Computed values

compound	symmetry	system	experiment	method	remark	volume per atom [Å³/atom]
anti-NiAs-type niobium nitride	-	-	volume 10.55 Å³/atom (diffraction)	DFT (PBEsol)	-	10.6
CuMnSb	I-4m2, #119	+1% uniaxial strain along [110]	-	DFT (PBEsol)	-	17.9
B2 TiRu	Pm-3m, #221	-	volume 14.42 Å³/atom (diffraction)	AM05	-	14.1
bcc molybdenum	-	at 1.5 GPa	Mo (Im-3m) at ambient pressure: volume 15.57 Å³/atom (diffraction)	r2SCAN meta-GGA	-	15.6
Hf3BC2	I4/mmm, #139	at 16 GPa	-	DFT (PBE)	-	12.2
gold(I) bromide	Fm-3m, #225	-	AuBr (I41/amd): volume 27.85 Å³/atom (diffraction)	optB88-vdW	-	24.7
ordered NbS1.5Se0.5	P3m1, #156	P3m1 order with 20% unlike pairs	-	GFN1-xTB (tight binding)	-	16.5
Ga2SeS	P-6m2	at 3 GPa	-	SevenNet-0+D3(BJ) (machine-learned potential)	-	21.2
TiW4	C2/m, #12	-	-	PET-MAD-S 1.6 (machine-learned potential)	-	16.0
AgBiO2	R-3m, #166	-	-	r2SCAN meta-GGA	-	18.4
ordered Sn0.25Si0.75	P3m1, #156	at 6 GPa	-	r2SCAN meta-GGA	-	21.8
Cu3AsS4	Pmn21	+0.5% biaxial strain in the (001) plane	unstrained Cu3AsS4 (Pmn21): volume 18.37 Å³/atom (diffraction)	PBE+D3(BJ)	-	18.2
ordered Ge0.8Si0.2	Imma, #74	-1.5% biaxial strain in the (010) plane	-	DFT (PBEsol)	-	21.9
GeSi3	P3m1	+3% biaxial strain in the (0001) plane	-	DFT-LDA	-	21.3
TiPt2CoSi4	Pm, #6	-0.75% uniaxial strain along [010]	-	DFT (PBE)	-	14.6
ordered PbTe0.5S0.5	P4/mmm, #123	-	-	MACE-MPA-0 (machine-learned potential)	-	27.7
ScInAlN3	Cc, #9	-	-	DFT-LDA	-	12.8
AgCu5Sn2	Pm, #6	-1.5% uniaxial strain along [100]	-	DFT-LDA	-	14.1
Pb2TiSnO6	Pmm2, #25	-	-	r2SCAN meta-GGA	-	13.2
MoP	P63/mmc	-1.5% uniaxial strain along [1-100]	unstrained MoP (P-6m2): volume 14.35 Å³/atom (diffraction)	r2SCAN meta-GGA	-	14.3
CsOs2O6	Fd-3m, #227	-	-	DFT (PBE)	-	14.9
BiSbTe2	P3m1, #156	-1.2% biaxial strain in the (0001) plane	-	MACE-MPA-0+D3(BJ) (machine-learned potential)	-	32.4
Ti3V3GaGe	R3, #146	-	-	PET-OMAD-S (machine-learned potential)	-	14.3
ZrTaC2	R-3m	-	-	DFT (PBE)	-	12.1
GaAlBi2	P-4m2	-	-	WC	-	31.9
rock-salt ScN	Fm-3m	-	volume 10.94 Å³/atom (diffraction)	r²SCAN+rVV10	-	11.4
B2 CaCd	-	-	-	DFT (PBE)	-	28.2
MnHgS2	P3m1	-	-	MACE-MPA-0 (machine-learned potential)	not the ground state	24.7
Na6AsPSe8	P-4, #81	+1.5% biaxial strain in the (001) plane	-	DFT (PBEsol)	-	24.4
TiCo	R-3m, #166	-	-	DFT (PBEsol)	-	13.0
fcc tin	-	+2.4% uniaxial strain along [111]	unstrained Sn (I41/amd): volume 27.05 Å³/atom (diffraction)	DFT (PBEsol)	doubtful: the k-mesh, or the interpolation on it, may be too coarse	26.6
ZnPbCl6	R-3, #148	-	-	MACE-MPA-0 (machine-learned potential)	-	26.2